Simulation summary

Cu1 F1 Se1 Sr1 (P4/nmm, no. 129) / CHGNet 0.3.0 (machine-learned potential) / volume per atom 18.8 Å3/atom [observed: volume 18.25 Å³/atom (diffraction)]
Al6 Cu1 (C2/m, no. 12) / GGA-PBEsol / volume per atom 15.4 Å3/atom